Within MACE-MPA-0 (machine-learned potential), PbCd3Se2Te2 (Cm) (remark: without LO-TO splitting) is found to have an ω_max(Γ) of 157 cm^-1.
Within GGA-PBEsol, a sheet of VS2 is found to have an average nearest-neighbor distance of 2.332 Å, a height difference Δz between the highest and lowest atoms of 2.961 Å, a cell parameter a of 3.121 Å and an average V-site bond length (6 nearest neighbors) of 2.332 Å.
orthorhombic WMoO6 (Amm2, orthorhombic) (+2% biaxial strain in the (001) plane, other dimensions held) was studied in GGA-PBEsol, where its lowest zone-centre optic mode frequency (negative when imaginary) equals -172.8 cm^-1.
Within GGA-PBEsol, α-cristobalite SiO2 (P41212) (+2.4% biaxial strain in the (001) plane) is found to have a ⟨ε_∞⟩ of 2.184, a static refractive index n(0) averaged over directions of 1.478 and a birefringence Δn (n_e − n_o) of -0.007. In the lab, unstrained SiO2 (P43212) shows an electronic permittivity of 2.202 (along c). In the lab, unstrained SiO2 (α-cristobalite, P41212) shows a refractive index of 1.48 (at 589 nm, single value listed). In the lab, unstrained SiO2 (β-cristobalite (low), P41212) shows a size of the birefringence of 0.003 (at 589 nm).
Ca2ZrTiO6 (P4/mmm) was studied in SevenNet-0 (machine-learned potential) (remark: without LO-TO splitting), where its ω_max(Γ) equals 801 cm^-1.
orthorhombic Co4NiSi10 (Immm, orthorhombic) (+1.8% shear strain between [100] and [001]) was studied in PET-OMat-S (machine-learned potential), where its strain energy per atom equals 0.616 meV/atom and its shear stress τ equals 0.856 GPa.
Within GGA-PBEsol, trigonal Hg6S5Se (P-3m1, trigonal) is found to have a ρ_calc of 9.598 g/cm³, an average nearest-neighbor distance of 2.736 Å, a cell parameter a of 3.884 Å, a c lattice constant of 19.10 Å and an average Hg-site bond length (6 nearest neighbors) of 2.751 Å.
Within MACE-MPA-0 (machine-learned potential), HgMgSe2 (P3m1) is found to have an enthalpy of formation of -0.73 eV per atom.
MoReTe4 (P-6m2) was studied in rVV10, where its enthalpy of formation equals 0.05 eV per atom.
Within GGA-PBE, trigonal Rb4TiPtBr12 (P-3m1, trigonal) is found to have a mean atomic volume of 36.7 Å³/atom.
hexagonal TaNbS2Te2 (P-6m2, hexagonal) was studied in PBE+D3(BJ), where its ρ_calc equals 7.604 g/cm³, its average nearest-neighbor distance equals 2.639 Å, its cell parameter a equals 3.378 Å, its c lattice constant equals 13.11 Å and its average Nb-site bond length (6 nearest neighbors) equals 2.794 Å.
rhombohedral MgZnO2 (R-3m, rhombohedral) (-2% uniaxial strain along [0001]) was studied in PBEsol+D3, where its mean atomic volume equals 9.3 Å³/atom.
Within r²SCAN, orthorhombic SnSi4Ge5 (Imm2, orthorhombic) (+2% biaxial strain in the (001) plane) is found to have a mean atomic volume of 23.1 Å³/atom.
rhombohedral Cu2TaNbO6 (R3, rhombohedral) (on the lattice of Na2TaNbO6) was studied in HSE, where its theoretical E_g (direct) equals 2.444 eV.
Within GGA-PBE, orthorhombic GaInAsSb (Pmm2, orthorhombic) (+2% uniaxial strain along [010]) is found to have a lowest zone-centre optic mode frequency (negative when imaginary) of 50.28 cm^-1.
hexagonal ScTaMn4 (P-6m2, hexagonal) (+0.8% biaxial strain in the (0001) plane) was studied in GGA-PBEsol, where its mean atomic volume equals 13.0 Å³/atom.